{"compound": "K₂Zr₆O₆N₃", "space_group": "P3̄1m", "method": "DFT-r2SCAN", "shear modulus μ [GPa]": 65.8, "Young's modulus [GPa]": 166}
{"compound": "Se₄N₄ (201̄) surface", "space_group": "C2/c", "method": "r²SCAN+rVV10", "surface energy γ [J/m2]": 0.23}
{"compound": "Bi₂CrV₂WO₁₄", "space_group": "P1̄", "method": "DFT-HSE06", "calculated direct band gap [eV]": 2.47, "calculated band gap with SOC [eV]": 2.34}
{"compound": "K3ZnH5", "space_group": "I4/mcm", "system": "(301) surface", "method": "DFT-r2SCAN", "remark": "perhaps lowered by a distortion", "surface energy γ [J/m2]": 0.32}
{"compound": "Cu₈P₂S₅", "space_group": "Pmn2₁", "method": "DFT-r2SCAN", "density ρ [g/cm³]": 5.27, "energy relative to competing phases [meV atom⁻¹]": 71, "E_coh [eV atom⁻¹]": 3.71}
{"compound": "Cu4Al4PSe6Br", "space_group": "F-43m", "method": "DFT-PBEsol", "density ρ [g/cm³]": 4.64, "energy relative to competing phases [meV atom⁻¹]": 66}
{"compound": "YSe", "space_group": "R3m", "method": "DFT-r2SCAN", "volume [Å3/atom]": 24.2, "experiment": "YSe (Fm-3m): volume = 23.76 Å³/atom (diffraction)"}
{"compound": "Na₃H₅Se₄O₁₆", "space_group": "P1̄", "method": "DFT-r2SCAN", "volume [Å3/atom]": 12.5, "experiment": "volume = 12.28 Å³/atom (diffraction)"}
{"compound": "Os₂Ga₅Si", "space_group": "C2/m", "system": "NM calculation", "method": "DFT-r2SCAN", "volume [Å3/atom]": 17.7}
{"compound": "LaPt₃Be₂", "space_group": "Cmmm", "method": "DFT-r2SCAN", "shear modulus μ [GPa]": 47, "Young's modulus [GPa]": 127}
{"compound": "Sr₁₆BeCr₇W₈O₄₈", "space_group": "I4/m", "method": "r²SCAN+U", "net magnetic moment μ [Bohr magnetons per atom]": 0.10}
{"compound": "CaZr₂C₂O", "space_group": "P4/nmm", "method": "DFT-r2SCAN", "volume [Å3/atom]": 13.3}